## AlGaSb2 in R-3m
LDA results
density of states within about 0.2 eV of the Fermi energy: 0.525 states/eV per atom
Fermi-surface average of v_F: 9.231 10⁵ m/s

## CLi2N2 in I4/mmm, at 3 GPa
rSCAN results
CBM effective mass: 0.70 mₑ

## GaInN2 in P-4m2, +2.4% uniaxial strain along [001], other dimensions held
HSE06@PBE results
calculated E_g: 1.20 eV
experiment: In0.5Ga0.5N (alloy, wurtzite, P63mc): band gap 1.75 eV (film, 295 K, optical absorption)

## brucite H2MgO2 in P-3m1, +2.4% shear strain between [11-20] and [1-100]
PBE0@PBE results
calculated E_g: 7.24 eV

## cubic Laves phase CaPt2
GGA-PBE results
density of states within about 0.2 eV of the Fermi energy: 0.688 states/eV per atom

## zinc-blende GaAs in F-43m
PBEsol on HSE06 bands + SOC results
mean mobility of electrons over crystal directions at room temperature: 9124 cm2/V·s
μ_n (∥ stress, 300 K): 9124 cm2/V·s
μ_n (⊥ stress, avg., 300 K): 9124 cm2/V·s
p-type carrier mobility at room temperature (orientational average): 401.8 cm2/V·s
longitudinal hole mobility μ_h (along the stress, T = 300 K): 401.8 cm2/V·s
μ_p (⊥ stress, avg., 300 K): 401.8 cm2/V·s
experiment: electron mobility 9000 cm²/(V s) (295 K, Hall mobility), hole mobility 400 cm²/(V s) (300 K, handbook's upper value for pure samples)

## AlN2Ti in P4/mmm
PET-OMAD-S (machine-learned potential) results
lowest zone-center optical phonon frequency (negative if imaginary): 279.6 cm⁻¹

## SrZn5 in P6/mmm
GGA-PBEsol results
elastic modulus C33: 143.4 GPa
elastic modulus C44: 48.70 GPa
Hill-averaged Poisson ratio: 0.264
polycrystalline longitudinal elastic wave velocity v_l: 4.220 km/s
polycrystalline transverse sound velocity: 2.390 km/s
elastic Debye temperature θ_D: 302.8 K

## ScPb3S4 in Pm-3m
GGA-PBEsol results
ΔE_f: -0.73 eV atom⁻¹

## AuIn2 in Fm-3m, at 4 GPa
PET-OMat-S (machine-learned potential) results
atomic volume: 23.2 Å^3/atom
experiment: AuIn2 (Fm-3m) at ambient pressure: volume 22.91 Å³/atom (diffraction)

## AsHgZn in F-43m
GGA-PBEsol results
remark: without LO-TO splitting
highest optical phonon frequency at Γ: 100 cm⁻¹

## N2SiZn in P3m1
GW (G₀W₀@PBE) results
calculated direct gap E_g,dir: 1.973 eV

## AlCuPt in P3m1
SevenNet-0 (machine-learned potential) results
remark: without LO-TO splitting
highest optical phonon frequency at Γ: 410 cm⁻¹

## Ir3Rh in Pm-3m
PET-OMAD-S (machine-learned potential) results
atomic volume: 13.9 Å^3/atom

## HfWAlC in P-6m2
GGA-PBEsol results
ΔE_f: -0.41 eV atom⁻¹

## CGe2Si in P-4m2, +1.5% biaxial strain in the (001) plane
LDA results
density of states within about 0.2 eV of the Fermi energy: 0.059 states/eV per atom